DFT results

- zinc-blende Ge0.5Si0.5, start: r²SCAN: GW (G0W0 from r²SCAN) calculated band gap 1.25 eV [lab value: Ge0.5Si0.5 (alloy, amorphous): optical gap = 1.45 eV (film, hydrogenated a-Si,Ge:H, about 50 at.% Ge, glow discharge, Tauc plot)]
- monoclinic calcium pyroborate in P21/c: HSE calculated band gap 6.36 eV
- orthorhombic calcium metaborate in Pbcn: HSE calculated band gap 7.03 eV
- tetragonal Zn3Si2As6H4 in I-42d: r²SCANh calculated band gap 2.36 eV
- tetragonal lithium oxide in P42/mnm: HSE calculated band gap 5.21 eV [lab value: Li2O (Fm-3m): band gap = 8.0 eV (single crystal)]
- rhombohedral BeGaBO4 in R-3: r²SCAN calculated band gap 5.00 eV
- rhombohedral ordered AgTa0.5Nb0.5O3 in R3: an optimally tuned hybrid with spin-orbit coupling calculated band gap 4.52 eV
- HfZrBr8 in P2: r²SCAN+rVV10 calculated band gap 3.11 eV
- cubic calcium fluoride in Fm-3m: PBE0 calculated band gap 10.13 eV [lab value: band gap = 12.0 eV]
- hexagonal Mo3ReC4 (molybdenum rhenium carbide) in P-6m2: r²SCAN calculated band gap 0.00 eV
- orthorhombic AgB3O5 in Pna21: HSE calculated band gap 4.63 eV
- cubic magnesium cobalt sulfide in Fd-3m: DD-r²SCANH calculated band gap 1.83 eV